| Crystal | Symmetry | System | measured | Method | Remark | Result |
|---|---|---|---|---|---|---|
| CdV2O6(010) | C2/m, monoclinic | 5.4 Å thick layer | - | r2SCAN | - | mean nearest-neighbor separation 1.744 Å; z_max − z_min of the slab's atomic positions 5.285 Å; shortest interatomic distance 1.634 Å |
| ZnTiO3(010) | Pna21, orthorhombic | 10.2 Å thick layer | bulk ZnTiO3 (R-3): band gap = 3.06 eV | PBE | - | calculated minimum direct energy gap 2.689 eV |
| Ga2AlP3 | I-4m2, tetragonal | - | - | r2SCAN | - | calculated band-gap energy 1.92 eV |
| ordered Al0.25In0.75P0.5As0.25Sb0.25 | Pm, monoclinic | zinc replacing indium (next to 1 As, 1 P and 2 Sb), 16.7% Zn-doped | - | r2SCAN | - | calculated energy separation between the highest filled and lowest empty states 0.000 eV |
| Li5Cl4Br | I4/mmm | - | - | PBEsol | - | unit cell dimension a 3.642 Å; c 25.65 Å |
| ordered Ga0.5Al0.5BN2 | P3m1, trigonal | zinc replacing gallium, 1-in-4 replacement | - | MACE-MPA-0 (machine-learned potential) | - | substitution energy E_sub 0.77 eV |
| Ba2LaSbO6 | R-3, rhombohedral | nitrogen replacing oxygen, 1-in-24 replacement | - | PBE | - | unit cell dimension a 6.198 Å; c 14.98 Å; average distance from the dopant atom to the nearest neighboring atom 2.060 Å; volumetric strain based on volume per atom 0.517 % |
| Bi2SbGaTe6 | Cm | sheet, 1 layer | - | rev-vdW-DF2 | doubtful | electron affinity 5.00 eV |
| 1T-TiTe2 | - | - | volume = 26.76 Å³/atom (diffraction) | PBE+D3(BJ) | - | cell volume per atom 25.1 Å3/atom |
| WZ InP(10-10) | - | 3.6 Å thick layer | InP (F-43m): surface energy = 0.86 J/m² ((110) face, fracture surface energy) | MACE-MPA-0 (machine-learned potential) | - | E_surf 0.44 J m⁻² |
| ordered In0.75Ga0.25Se0.75S0.25 | Cm, monoclinic | sheet, 2-layer-thick film | - | r²SCAN+D3(BJ) | doubtful | electron affinity 4.39 eV |
| Pd3Fe | Pmmn | (100) surface, 6.7 Å film | - | PBE | - | work function 4.99 eV |
| NbNiAl2(100) | I-4m2, tetragonal | 7.6 Å thick layer | - | PBE | - | work function 4.00 eV |
| InGaAsSb | Pmm2 | - | - | PBE | - | cell volume per atom 29.7 Å3/atom |
| TaMoS2Se2 | P3m1, trigonal | chlorine replacing sulfur (next to 3 Mo), doped with 25% chlorine and biaxially strained by -1.5% in the (0001) plane | - | optB86b-vdW | doubtful: the average over energy may be far from the value at the Fermi level itself, and can even change the other way | N(E) within ~0.4 eV of EF 0.541 states/eV per atom |
| LiAgNb2N3F3 | C2 | - | - | r2SCAN | - | heat of formation -1.73 eV/atom |
| columbite TiO2(100) | - | 6.9 Å thick layer | TiO2 (phase not stated): electron affinity = 4.1 eV (from conduction band minimum versus vacuum) | LDA | - | electron affinity 5.45 eV |
| Zr2InN | P63/mmc, hexagonal | molybdenum replacing zirconium, 1-in-16 replacement | - | r2SCAN | - | unit cell dimension a 3.272 Å; c 14.89 Å; ⟨d⟩ from the doped site to its 3 NNs 2.267 Å; volumetric strain based on volume per atom -1.338 % |
| Ge3N4 | I-43d | Hf substituting for Ge, 1 in 12 | - | r²SCAN0 | - | calculated largest gap near EF 4.313 eV; calculated energy separation between the highest filled and lowest empty states 4.313 eV |
| GeSb2Te4 | R3m | neutral Sb-on-Ge antisite, 28-atom cell, from the pure elements | - | rev-vdW-DF2 | - | defect formation energy 0.36 eV |
| TaWSi4(100) | C2/m, monoclinic | 16.0 Å thick layer | - | PBE | - | work function 4.31 eV |
| NiO(110) | Fm-3m, cubic | 7.4 Å thick layer | - | optB86b-vdW | not the ground state; doubtful: it includes the strain energy of another functional's geometry | E_surf 1.18 J m⁻² |
| Ga3PAs2 | Imm2 | (100) surface, 8.0 Å film | - | PBE+D3 | - | calculated band-gap energy 1.16 eV |
| Sr2NBr | R-3m, rhombohedral | oxygen replacing nitrogen, 1-in-7 replacement | - | MACE-MPA-0+D3(BJ) (machine-learned potential) | - | substitution energy E_sub -3.25 eV |
| ScAlN2 | P-3m1 | Ga substituting for Al (site 1 of 2), 1 in 12 | - | LDA | doubtful: it includes the strain energy of another functional's geometry | substitution energy E_sub 2.52 eV |
| Pb2SSe | R-3m | (11-20) surface, 8.6 Å film | - | HSE06@PBE | - | electron affinity 3.29 eV |
| ordered Si0.25Ge0.75 | P-4m2, tetragonal | - | - | PET-OMAD-S (machine-learned potential) | - | cell volume per atom 22.0 Å3/atom |
| In2AlAs3 | I-4m2 | (100) surface, 8.4 Å film | - | PBEsol | - | E_surf 0.62 J m⁻² |
| YSc2InN4 | I4/mmm | Pb substituting for Sc, 1 in 8 | - | PBEsol | - | substitution energy E_sub 6.28 eV |
| PtPdGe2(100) | Pmn21, orthorhombic | 5.5 Å thick layer | - | r2SCAN | - | E_surf 1.25 J m⁻² |
| Sr2PdO3 | Immm, orthorhombic | - | - | PBE0@PBE | - | calculated largest gap near EF 2.671 eV; calculated energy separation between the highest filled and lowest empty states 2.671 eV |
| ZnSiN2(11-20) | R3m, rhombohedral | 9.2 Å thick layer | - | PBE | - | electron affinity 4.27 eV |